HgN6 in C2, lattice fixed to that of ZnN6 / HISS+SOC / calculated minimum direct energy gap: 4.040 eV
BaCa2P2 in P-3m1, uniaxial strain ε = -1.5% along [11-20] / r2SCAN meta-GGA / calculated minimum direct energy gap: 1.754 eV
Al3BAs4 in Amm2, lattice fixed to that of Al3BP4 / HSE06 hybrid DFT / calculated minimum direct energy gap: 1.376 eV
Cd3Sb2S4Te2 in R-3m / HISS+SOC / calculated minimum direct energy gap: 1.432 eV
WZ indium(III) arsenide / SCAN0 / calculated minimum direct energy gap: 1.305 eV [expt.: InAs (wurtzite, P63mc): band gap = 0.44 eV (nanostructure, 300 K, polarized photocurrent spectroscopy)]
Na2CuAs in Cmcm, uniaxial strain ε = -2% along [001] / r²SCANh / calculated minimum direct energy gap: 1.601 eV / strain energy per atom: 1.436 meV atom⁻¹ / σ_uniaxial (tensile > 0): -1.136 GPa
BaSn2O3 in C2/c, shear strain of +1.5% between the [001] and [010] directions / AM05 / calculated minimum direct energy gap: 1.569 eV
CsKScBiTe4 in P2/m / DD-RSH-CAM / calculated minimum direct energy gap: 2.232 eV